Computed values

Compound; Space group; Case; measured; Functional; Result
FeIr; No. 221; double counting: fixed, kelvin: 1200; -; r2SCAN+DMFT at 1200 K with a fixed double counting, paramagnetic; DMFT spectral gap in the paramagnetic state 0.0 eV
Fe6Ga2B; No. 189; double counting: fixed, kelvin: 600; -; r2SCAN+DMFT at 600 K with a fixed double counting, paramagnetic; "DMFT spectral gap in the paramagnetic state 0.0 eV; maximum persistent local magnetic moment along one axis in the paramagnetic state (DMFT) 1.82 μB; largest DMFT instantaneous local moment m_inst along the spin quantisation axis 2.33 μB"
ZrFeSi; No. 62; double counting: fixed, kelvin: 600; -; r2SCAN+DMFT at 600 K with a fixed double counting, paramagnetic; DMFT spectral gap in the paramagnetic state 0.0 eV
Sr4V3O10; No. 139; u: 5.8, double counting: fixed, kelvin: 300; -; r2SCAN+DMFT at 300 K with U = 5.8 eV and a fixed double counting, paramagnetic; "DMFT spectral gap in the paramagnetic state 0.0 eV; maximum persistent local magnetic moment along one axis in the paramagnetic state (DMFT) 0.37 μB; largest DMFT instantaneous local moment m_inst along the spin quantisation axis 1.60 μB"
Co3B; Pnma; double counting: fixed, kelvin: 600; Co3B (Pnma): band gap 0 eV (a metal, no gap); r2SCAN+DMFT at 600 K with a fixed double counting, paramagnetic; DMFT spectral gap in the paramagnetic state 0.0 eV
Hf2Mn3Ge; P63/mmc; double counting: fixed, kelvin: 600; -; r2SCAN+DMFT at 600 K with a fixed double counting, paramagnetic; DMFT spectral gap in the paramagnetic state 0.0 eV
L10 iron palladium; -; double counting: fixed, kelvin: 600; -; r2SCAN+DMFT at 600 K with a fixed double counting, paramagnetic; "DMFT spectral gap in the paramagnetic state 0.0 eV; maximum persistent local magnetic moment along one axis in the paramagnetic state (DMFT) 2.71 μB; largest DMFT instantaneous local moment m_inst along the spin quantisation axis 2.88 μB"
MnFeGa2; No. 123; double counting: fixed, kelvin: 600; -; r2SCAN+DMFT at 600 K with a fixed double counting, paramagnetic; "DMFT spectral gap in the paramagnetic state 0.0 eV; maximum persistent local magnetic moment along one axis in the paramagnetic state (DMFT) 2.78 μB; largest DMFT instantaneous local moment m_inst along the spin quantisation axis 3.13 μB"
Zr2CoNi6; C2/m; double counting: fixed, kelvin: 600; -; r2SCAN+DMFT at 600 K with a fixed double counting, paramagnetic; "DMFT spectral gap in the paramagnetic state 0.0 eV; effective mass enhancement from dynamical mean-field theory 1.39"
C15b CaMgNi4; -; double counting: fixed, kelvin: 600; -; r2SCAN+DMFT at 600 K with a fixed double counting, paramagnetic; "DMFT spectral gap in the paramagnetic state 0.0 eV; effective mass enhancement from dynamical mean-field theory 1.47; DMFT electronic specific heat coefficient per formula unit 23.0 mJ/(mol K²); maximum persistent local magnetic moment along one axis in the paramagnetic state (DMFT) 0.12 μB; largest DMFT instantaneous local moment m_inst along the spin quantisation axis 0.94 μB"
Mn5B3; No. 140; double counting: fixed, kelvin: 600; -; r2SCAN+DMFT at 600 K with a fixed double counting, paramagnetic; DMFT spectral gap in the paramagnetic state 0.0 eV
dimanganese arsenide; No. 129; double counting: fixed, kelvin: 600; -; r2SCAN+DMFT at 600 K with a fixed double counting, paramagnetic; "DMFT spectral gap in the paramagnetic state 0.0 eV; maximum persistent local magnetic moment along one axis in the paramagnetic state (DMFT) 3.70 μB; largest DMFT instantaneous local moment m_inst along the spin quantisation axis 3.83 μB"
Co13Ir2; No. 2; double counting: fixed, kelvin: 300; -; r2SCAN+DMFT at 300 K with a fixed double counting, paramagnetic; DMFT spectral gap in the paramagnetic state 0.0 eV
Mn6Co5Ga; No. 65; double counting: fixed, kelvin: 600; -; r2SCAN+DMFT at 600 K with a fixed double counting, paramagnetic; "DMFT spectral gap in the paramagnetic state 0.0 eV; maximum persistent local magnetic moment along one axis in the paramagnetic state (DMFT) 3.26 μB; largest DMFT instantaneous local moment m_inst along the spin quantisation axis 3.49 μB"
CuAl2-type iron distannide; -; double counting: fixed, kelvin: 600; -; r2SCAN+DMFT at 600 K with a fixed double counting, paramagnetic; "DMFT spectral gap in the paramagnetic state 0.0 eV; maximum persistent local magnetic moment along one axis in the paramagnetic state (DMFT) 1.48 μB; largest DMFT instantaneous local moment m_inst along the spin quantisation axis 2.17 μB"
NiIrGa; No. 12; double counting: fixed, kelvin: 600; -; r2SCAN+DMFT at 600 K with a fixed double counting, paramagnetic; "DMFT spectral gap in the paramagnetic state 0.0 eV; effective mass enhancement from dynamical mean-field theory 1.36"
Co; Fm-3m; double counting: fixed, kelvin: 600; Co (A1, Fm-3m): band gap 0 eV (metallic, no gap); r2SCAN+DMFT at 600 K with a fixed double counting, paramagnetic; DMFT spectral gap in the paramagnetic state 0.0 eV
Ni2PtGa; No. 123; double counting: fixed, kelvin: 600; -; r2SCAN+DMFT at 600 K with a fixed double counting, paramagnetic; DMFT spectral gap in the paramagnetic state 0.0 eV
Ba3Ru2O7; No. 139; double counting: following, kelvin: 600; -; r2SCAN+DMFT at 600 K, paramagnetic; DMFT spectral gap in the paramagnetic state 0.0 eV
Ni8Al; No. 139; double counting: fixed, kelvin: 600; -; r2SCAN+DMFT at 600 K with a fixed double counting, paramagnetic; "DMFT spectral gap in the paramagnetic state 0.0 eV; maximum persistent local magnetic moment along one axis in the paramagnetic state (DMFT) 0.19 μB"
GaRuO4; No. 14; double counting: following, kelvin: 600; -; r2SCAN+DMFT at 600 K, paramagnetic; "DMFT spectral gap in the paramagnetic state 0.0 eV; maximum persistent local magnetic moment along one axis in the paramagnetic state (DMFT) 2.17 μB; largest DMFT instantaneous local moment m_inst along the spin quantisation axis 2.54 μB"
Y6MnBi2; No. 189; j: 1.0, double counting: fixed, kelvin: 600; -; r2SCAN+DMFT at 600 K with J = 1 eV and a fixed double counting, paramagnetic; "DMFT spectral gap in the paramagnetic state 0.0 eV; maximum persistent local magnetic moment along one axis in the paramagnetic state (DMFT) 2.49 μB; largest DMFT instantaneous local moment m_inst along the spin quantisation axis 3.24 μB"
Ti2NbO6; No. 162; double counting: following, kelvin: 600; -; r2SCAN+DMFT at 600 K, paramagnetic; "DMFT spectral gap in the paramagnetic state 0.0 eV; largest DMFT instantaneous local moment m_inst along the spin quantisation axis 1.36 μB"
Lu2Co2Al; No. 71; double counting: fixed, kelvin: 600; -; r2SCAN+DMFT at 600 K with a fixed double counting, paramagnetic; "DMFT spectral gap in the paramagnetic state 0.0 eV; effective mass enhancement from dynamical mean-field theory 1.22; maximum persistent local magnetic moment along one axis in the paramagnetic state (DMFT) 0.15 μB"
Co9Ge4B2; No. 121; double counting: fixed, kelvin: 600; -; r2SCAN+DMFT at 600 K with a fixed double counting, paramagnetic; "DMFT spectral gap in the paramagnetic state 0.0 eV; effective mass enhancement from dynamical mean-field theory 1.49"
Mn3C2; No. 167; double counting: fixed, kelvin: 600; -; r2SCAN+DMFT at 600 K with a fixed double counting, paramagnetic; "DMFT spectral gap in the paramagnetic state 0.0 eV; largest DMFT instantaneous local moment m_inst along the spin quantisation axis 2.25 μB"
Cu6InO8; No. 225; double counting: following, kelvin: 600; -; r2SCAN+DMFT at 600 K, paramagnetic; DMFT spectral gap in the paramagnetic state 0.0 eV
Fe5Ge2; No. 12; double counting: fixed, kelvin: 600; -; r2SCAN+DMFT at 600 K with a fixed double counting, paramagnetic; "DMFT spectral gap in the paramagnetic state 0.0 eV; maximum persistent local magnetic moment along one axis in the paramagnetic state (DMFT) 1.66 μB; largest DMFT instantaneous local moment m_inst along the spin quantisation axis 2.26 μB"
TaFe2; P63/mmc; double counting: fixed, kelvin: 600; TaFe2 (P63/mmc): band gap 0 eV (metallic, no gap); r2SCAN+DMFT at 600 K with a fixed double counting, paramagnetic; DMFT spectral gap in the paramagnetic state 0.0 eV
MnFeGa; No. 62; double counting: fixed, kelvin: 600; -; r2SCAN+DMFT at 600 K with a fixed double counting, paramagnetic; "DMFT spectral gap in the paramagnetic state 0.0 eV; maximum persistent local magnetic moment along one axis in the paramagnetic state (DMFT) 2.92 μB; largest DMFT instantaneous local moment m_inst along the spin quantisation axis 3.26 μB"
L12 FePd3; -; double counting: fixed, kelvin: 600; FePd3 (Pm-3m): band gap 0 eV (a metal, no gap); r2SCAN+DMFT at 600 K with a fixed double counting, paramagnetic; "DMFT spectral gap in the paramagnetic state 0.0 eV; maximum persistent local magnetic moment along one axis in the paramagnetic state (DMFT) 3.04 μB; largest DMFT instantaneous local moment m_inst along the spin quantisation axis 3.16 μB"
pyrochlore Lu2Ru2O7; -; u: 6.0, double counting: following, kelvin: 600; -; PBEsol+DMFT at 600 K with U = 6 eV, paramagnetic; "DMFT spectral gap in the paramagnetic state 0.0 eV; maximum persistent local magnetic moment along one axis in the paramagnetic state (DMFT) 1.74 μB; largest DMFT instantaneous local moment m_inst along the spin quantisation axis 2.11 μB"